First-principles data

## SrAlSiN3 in Cc
DFT-r2SCAN results
mean atomic volume: 12.2 Å3/atom

## Mg5Ti2Nb2C3O6 in P-3m1
a learned potential, on slabs that it relaxed and DFT didn't results
weighted surface energy ⟨γ⟩ from the Wulff construction (slabs optimised with an ML potential, not with DFT): 1.45 J/m2
fractional contribution of the dominant facet family to the Wulff surface area, using MLFF-relaxed rather than DFT-relaxed slabs: 100 %
equilibrium morphology flatness from MLFF-optimised slabs without DFT re-optimisation: 1
Wulff shape elongation (MLIP-relaxed slabs, no DFT relaxation): 1
sphericity of the equilibrium crystal shape from slabs relaxed with a machine-learning potential rather than DFT: 0.81

## KTl3Cl4(110) in Im-3m
r2SCAN+rVV10 results
specific surface energy: 0.30 J/m2

## Y7Co6Al5 in Pmn21
DFT-r2SCAN results
mean atomic volume: 19.2 Å3/atom

## GaCrS3 in P31c
DFT-HSE06 results
calculated smallest direct band-gap energy E_g,dir: 2.50 eV

## Sc2SnTe(001) in P4/nmm
DFT-r2SCAN results
specific surface energy: 0.31 J/m2

## Na3In2(PO4)3 in C2/c
DFT-r2SCAN results
shear modulus: 46 GPa
elastic modulus (E): 118 GPa

## VNiPt in Ama2
DFT-r2SCAN results
E_f: -0.44 eV per atom

## Sc3SbTe3 in P2/m
r2SCAN+rVV10 results
shear modulus: 32 GPa
elastic modulus (E): 77 GPa

## Nb4CrSb4 in I4/m
DFT-r2SCAN results
E_f: -0.20 eV per atom

## silver hydrogen difluoride(001) in I4/mcm
DFT-r2SCAN results
specific surface energy: 0.32 J/m2

## HfTi2N3(010) in Cmmm
DFT-r2SCAN results
specific surface energy: 1.29 J/m2

## BaAl2O(BO3)2 in P21/m
DFT-HSE06 results
calculated VBM–CBM gap: 6.23 eV
experimental value: BaAl2O(BO3)2 (R32): optical gap 6.19 eV

## CuTe2O4Br in Pca21
r2SCAN+rVV10 results
mean atomic volume: 17.2 Å3/atom

## K2Sc6Se9 in P-31m
DFT-r2SCAN results
mean atomic volume: 25.4 Å3/atom

## cesium thioantimonate(V) in Pnma
the study of doping limits (r2SCAN+rVV10, against HSE06's band edges) results
depth of the n-type pinning level below the bottom of the conduction band: 0.17 eV